Calculated properties

## CaZn2 (Imma)
LAK results
lattice parameter a: 4.599 angstrom
cell parameter along the b axis: 7.396 angstrom
c-axis lattice parameter: 7.611 angstrom
expt.: a = 4.591, b = 7.337, c = 7.667 Å (on the paper's own axes)

## h-InYO3
PBE+D3 results
lattice parameter a: 6.305 angstrom
c-axis lattice parameter: 12.304 angstrom
expt.: a = 6.26, c = 12.249 Å (hexagonal YMnO3 type)

## α-CaB4O7
r2SCANh results
lattice parameter a: 7.794 angstrom
cell parameter along the b axis: 9.864 angstrom
c-axis lattice parameter: 14.367 angstrom
crystallographic angle β: 121.40 °

## B1 NaH
LAK results
lattice parameter a: 4.741 angstrom
expt.: a = 4.879 Å (fcc)

## ZrSeS (P3m1)
DFT (PBE) results
lattice parameter a: 3.741 angstrom
c-axis lattice parameter: 6.880 angstrom

## paraelectric SbSI (Pnma, orthorhombic)
DFT-LDA results
lattice parameter a: 8.294 angstrom
cell parameter along the b axis: 4.014 angstrom
c-axis lattice parameter: 9.937 angstrom
expt.: a = 8.52, b = 4.1, c = 10.13 Å (diffraction, on the paper's own axes)

## bcc Fe
RPBE results
lattice parameter a: 2.861 angstrom
expt.: a = 2.867 Å (α, bcc)

## PdCrO2 (R-3m)
RPBE results
lattice parameter a: 2.973 angstrom
c-axis lattice parameter: 18.416 angstrom
expt.: a = 2.923, c = 18.093 Å (delafossite, 300 K, hexagonal setting, synchrotron X-ray powder diffraction)

## Ni3V2O8 (Cmce)
PBE+D3 results
remark: D3 may have made this false
lattice parameter a: 5.879 angstrom
cell parameter along the b axis: 11.407 angstrom
c-axis lattice parameter: 8.192 angstrom
expt.: a = 5.928, b = 11.384, c = 8.241 Å (orthorhombic kagome staircase, 300 K, Cmca setting, powder XRD, on the paper's own axes)

## Cr2NiO4 (Fd-3m, cubic)
rev-vdW-DF2 results
lattice parameter a: 8.264 angstrom
expt.: a = 8.32 Å (H1_1 (spinel type), diffraction)

## Nb
optB88-vdW results
lattice parameter a: 3.305 angstrom
expt.: a = 3.3 Å (body-centred cubic, 300 K, X-ray diffraction)

## Heusler Co2FeGe (Fm-3m)
r2SCAN meta-GGA results
lattice parameter a: 5.703 angstrom
expt.: a = 5.743 Å (powder X-ray diffraction)

## Heusler AlVMn2 (Fm-3m, cubic)
BLYP results
lattice parameter a: 5.870 angstrom
expt.: a = 5.874 Å (L21, 298 K)

## Cs2AgBiBr6 (Fm-3m)
HSE06 hybrid DFT results
lattice parameter a: 11.413 angstrom
expt.: a = 11.278 Å (cubic double perovskite, 300 K, neutron powder diffraction)

## scheelite-type MoSrO4
AM05 results
lattice parameter a: 5.411 angstrom
c-axis lattice parameter: 12.016 angstrom
expt.: a = 5.395, c = 12.026 Å (diffraction)

## Ni3Sn-type CdMg3
r2SCAN0 results
lattice parameter a: 6.311 angstrom
c-axis lattice parameter: 4.966 angstrom
expt.: a = 6.26, c = 5.07 Å (DO19)